- MnRu$_{2}$Sn (P4/mmm, #123): PBEsol calculated band gap 0.00 eV
- rock-salt ZrN, under biaxial strain of +0.8% in the (110) plane: HSE06 calculated band gap 0.00 eV; vs lab value: unstrained ZrN (Fm-3m): band gap 0 eV (a metal, no gap)